Simulation summary

orthorhombic Ba$_{2}$ZnO$_{3}$ (Immm, orthorhombic), +2% uniaxial strain parallel to [100] by r2SCAN => mean atomic volume 17.8 Å^3/atom; vs experiment: unstrained Ba2ZnO3 (C2/c): volume 17.36 Å³/atom (diffraction)
tetragonal Sr$_{2}$CuPd$_{3}$P$_{4}$ (P-4m2, tetragonal), (001) in-plane biaxial strain of +3% by PBEsol => mean atomic volume 18.0 Å^3/atom
tetragonal CrPt$_{5}$As (P4/mmm, tetragonal) by PBEsol => mean atomic volume 15.4 Å^3/atom
L12 Cu$_{3}$Ag by optB86b-vdW => mean atomic volume 13.1 Å^3/atom
orthorhombic Ba$_{3}$Sr$_{3}$Zn$_{2}$CdGa$_{3}$ (Imm2, orthorhombic) by HSE06 => mean atomic volume 33.0 Å^3/atom
monoclinic C$_{2}$H$_{5}$Cl (P2$_{1}$/c, monoclinic), at 3 GPa by SevenNet-0+D3(BJ) (machine-learned potential) => mean atomic volume 8.3 Å^3/atom; vs experiment: C2H5Cl (P21/c) at ambient pressure: volume 10.85 Å³/atom (100 K, diffraction)
orthorhombic PtNi$_{7}$ (Cmmm, orthorhombic), (001) in-plane biaxial strain of +1.6% by MEAM (force field) => mean atomic volume 11.6 Å^3/atom
UNi4Zn (F-43m), +2.4% biaxial strain in the (001) plane by r2SCAN-L => mean atomic volume 13.6 Å^3/atom
orthorhombic mercuric fluoride (Pnma, orthorhombic) by PBEsol => mean atomic volume 13.0 Å^3/atom; vs experiment: HgF2 (Fm-3m): volume 14.17 Å³/atom (diffraction)
tetragonal EuAgTeF (P4/nmm, tetragonal) by SOGGA => mean atomic volume 20.7 Å^3/atom
tetragonal CoCuO$_{4}$ (I4$_{1}$md, tetragonal), at 8 GPa by r2SCAN => mean atomic volume 8.7 Å^3/atom
hexagonal YRu (P6$_{3}$/mmc, hexagonal) by r2SCAN+D3(BJ)-ATM => mean atomic volume 22.8 Å^3/atom